formula; space group; system; method; remark; result; expt.
tetragonal CaC2; P42/mnm, #136; -; r2SCAN+rVV10; -; wavenumber of the lowest-lying optical phonon at the Brillouin zone centre (negative if imaginary) -82.75 cm⁻¹; -
β-Si3N4; P63/m, #176; -; r2SCAN meta-GGA; -; V/N 10.4 A^3/atom; volume 10.40 Å³/atom (295 K, diffraction)
trigonal Hf3C2N; P-3m1, #164; -; SevenNet-0 (machine-learned potential); -; incompressibility 256 GPa; -
Y2SSe2; Immm; +3% biaxial strain in the (100) plane; r2SCAN meta-GGA; -; "a 3.950 Å; lattice parameter b 5.841 Å; unit-cell parameter c 12.71 Å; mass density 4.165 g/cc; average nearest-neighbour interatomic distance 2.809 Å; shortest Y nearest-neighbour distance 2.793 Å"; -
monoclinic KRbCdZn2Se4; Cm, #8; -; GGA-PBEsol; -; Debye temperature derived from elastic moduli 187.2 K; -
trigonal MgGeN2; P3m1, #156; -; DFT-LDA; doubtful: the gap is so narrow that the bands may be inverted; directional harmonic mean hole mass ⟨1/mh*⟩⁻¹ 0.403 m₀; -
Al3P2As; I-4m2; +3% biaxial strain in the (001) plane; PET-OMAD-S+D3(BJ) (machine-learned potential); -; V/N 21.2 A^3/atom; -
monoclinic Rb2BaThS4; P2/m, #10; -; r2SCAN+D3(BJ)-ATM+SOC; -; computed Eg^dir 2.655 eV; -
cubic Nb3W; Pm-3n, #223; -; r2SCAN meta-GGA; -; "average DOS within approximately ±0.4 eV of the Fermi level 1.135 states/eV per atom; maximum zone-centre phonon frequency ω_max of the modelled cell 251.3 cm⁻¹; ΔE_mix vs. Pm-3n W and Pm-3n Nb -26.01 meV atom⁻¹"; -
TiIrGeSi; Cmmm; on the lattice of RuIrGeSi; HSE06 hybrid DFT; -; computed band gap 0.00 eV; -
Ti2Rh2CoNi3; Fmmm; -; r2SCAN meta-GGA; -; V/N 12.4 A^3/atom; -
Sr4CoAu; P4/mmm; -; rev-vdW-DF2; -; magnetization M 0.02 Bohr magnetons per atom; -
tetragonal MgSc2Au; P4/mmm, #123; -; SCAN+rVV10; -; formation energy from the elements -0.60 eV atom⁻¹; -
monoclinic ordered AgAl0.5Ga0.5SeTe; C2, #5; -; B3PW91; -; computed band gap 1.96 eV; -
hexagonal N; P63/mmc, #194; +4.5% uniaxial strain along [11-20]; BEEF-vdW; -; wavenumber of the lowest-lying optical phonon at the Brillouin zone centre (negative if imaginary) -54.46 cm⁻¹; -
orthorhombic PtGeSi; Imm2, #44; -; OFR2; -; "average DOS within approximately ±0.2 eV of the Fermi level 0.417 states/eV per atom; Fermi velocity averaged over the Fermi surface 8.448 10⁵ m/s"; -
hexagonal ordered Cu3In0.5Ga0.5; P-6m2, #187; -; r2SCAN meta-GGA; -; "mass density 9.028 g/cc; average nearest-neighbour interatomic distance 2.578 Å; a 5.315 Å; unit-cell parameter c 4.253 Å; ⟨d⟩ from the In site to its 12 NNs 2.664 Å"; -
cubic Mg3BeSe4; P-43m, #215; -; PET-OMAD-S (machine-learned potential); -; incompressibility 52 GPa; -
trigonal Pb2SnSSe2; P-3m1, #164; +2% biaxial strain in the (10-10) plane; BEEF-vdW; without LO-TO splitting; maximum zone-center phonon frequency (no LO-TO splitting) 189 cm⁻¹; -
rhombohedral Cu3TaS3Te; R3m, #160; +1.12% shear strain between [0001] and [1-100]; r2SCAN meta-GGA; -; wavenumber of the lowest-lying optical phonon at the Brillouin zone centre (negative if imaginary) 79.27 cm⁻¹; -
InVO4-III; -; -1.6% uniaxial strain along [100]; GGA-PBEsol; -; static relative permittivity 9.3; -
trigonal ordered MgBeS0.5Se1.5; P3m1, #156; -; GGA-PBEsol; -; "wavenumber of the lowest-lying optical phonon at the Brillouin zone centre (negative if imaginary) 33.75 cm⁻¹; average electronic part of the relative permittivity 5.307; directionally averaged long-wavelength refractive index 2.304; extraordinary minus ordinary refractive index 0.002"; -
Ba2IrO4; I4/mmm; -; PET-OMat-S (machine-learned potential); -; V/N 15.9 A^3/atom; -
BaCaAg2As2; P-3m1; -1% biaxial strain in the (11-20) plane; r2SCAN meta-GGA; -; "energy relative to the unstrained structure 1.668 meV atom⁻¹; mean in-plane normal stress in the tension-positive convention -1.102 GPa"; -